{"formula": "IrGe", "sg": "#62", "xc": "r²SCAN+rVV10", "formation energy from the elements [eV per atom]": -0.33, "experiment": "formation enthalpy = -66.21 kJ/mol (direct synthesis calorimetry)"}
{"formula": "CsYZnTe3", "sg": "Cmcm", "xc": "r²SCAN", "formation energy from the elements [eV per atom]": -1.32}
{"formula": "SnTi₃O₈", "sg": "#3", "xc": "r²SCAN+rVV10", "formation energy from the elements [eV per atom]": -3.01}
{"formula": "Cu₃Pd₂Tb", "sg": "#191", "xc": "r²SCAN", "formation energy from the elements [eV per atom]": -0.47}
{"formula": "GaInCuAgTe₄", "sg": "#82", "xc": "HSE", "formation energy from the elements [eV per atom]": -0.42}
{"formula": "AlSr₃O", "sg": "#221", "xc": "r²SCAN", "formation energy from the elements [eV per atom]": -1.27}
{"formula": "Pd₄Co₃", "sg": "#12", "xc": "GGA-PBEsol", "formation energy from the elements [eV per atom]": 0.07}
{"formula": "PbSrTeO₆", "sg": "#149", "xc": "r²SCAN", "formation energy from the elements [eV per atom]": -1.65}
{"formula": "Mg2Ga2SeS4", "sg": "P-3m1", "xc": "r²SCAN+rVV10", "formation energy from the elements [eV per atom]": -1.16}
{"formula": "MgCu2Ga3", "sg": "Immm", "xc": "r²SCAN", "formation energy from the elements [eV per atom]": -0.11}
{"formula": "M'-terbium tantalate", "xc": "HSE", "formation energy from the elements [eV per atom]": -3.39}
{"formula": "Pb₂K₆O₅", "sg": "#2", "xc": "r²SCAN", "formation energy from the elements [eV per atom]": -1.39}
{"formula": "Co₂SrGe₂", "sg": "#139", "xc": "r²SCAN+rVV10", "formation energy from the elements [eV per atom]": -0.36}
{"formula": "Cd₄OS₃", "sg": "#215", "xc": "r²SCAN", "formation energy from the elements [eV per atom]": -0.85}
{"formula": "V₅Se₄", "sg": "#12", "xc": "r²SCAN", "formation energy from the elements [eV per atom]": -0.88}
{"formula": "Ag₂BaO₂", "sg": "#141", "xc": "HSEsol", "formation energy from the elements [eV per atom]": -1.17}
{"formula": "LaSnO", "sg": "P4/nmm", "xc": "r²SCAN", "formation energy from the elements [eV per atom]": -2.36}
{"formula": "SnZnSbAs", "sg": "#9", "xc": "r²SCAN+rVV10", "formation energy from the elements [eV per atom]": -0.15}
{"formula": "gadolinium aluminate perovskite", "xc": "r²SCAN", "formation energy from the elements [eV per atom]": -3.58, "experiment": "formation enthalpy = -1785 kJ/mol (perovskite, 298 K)"}
{"formula": "lithium niobite (LiNbO₂)", "sg": "#194", "xc": "HSE", "formation energy from the elements [eV per atom]": -2.49}
{"formula": "AgMg2InSe4", "sg": "Pmn21", "xc": "r²SCAN+rVV10", "formation energy from the elements [eV per atom]": -0.97}
{"formula": "CuPmOSe", "sg": "#129", "xc": "r²SCAN", "formation energy from the elements [eV per atom]": -2.15}
{"formula": "Ag₂SrSe₂", "sg": "#164", "xc": "r²SCAN", "formation energy from the elements [eV per atom]": -1.03}
{"formula": "Y4Ti3O12", "sg": "P-1", "xc": "r²SCAN", "formation energy from the elements [eV per atom]": -3.65}
{"formula": "Bi₂CaBa₂", "sg": "#36", "xc": "r²SCAN", "formation energy from the elements [eV per atom]": -1.16}
{"formula": "IrFe₂", "sg": "#139", "xc": "r²SCAN", "formation energy from the elements [eV per atom]": -0.17}
{"formula": "AlFe₂Sc₆", "sg": "#71", "xc": "r²SCAN", "formation energy from the elements [eV per atom]": -0.13}
{"formula": "Fe₁₁CrSi₄", "sg": "#99", "xc": "r²SCAN", "formation energy from the elements [eV per atom]": -0.15}
{"formula": "Zn2CoTeO6", "sg": "C2/c", "xc": "r²SCAN+U", "formation energy from the elements [eV per atom]": -1.49}
{"formula": "Ti₃MnSr₄O₁₂", "sg": "#166", "xc": "r²SCAN+U", "formation energy from the elements [eV per atom]": -3.23}
{"formula": "SnGaPd₄", "sg": "#31", "xc": "r²SCAN", "formation energy from the elements [eV per atom]": -0.59}
{"formula": "La2MgTiO6", "sg": "P21/c", "xc": "HSE", "formation energy from the elements [eV per atom]": -3.40}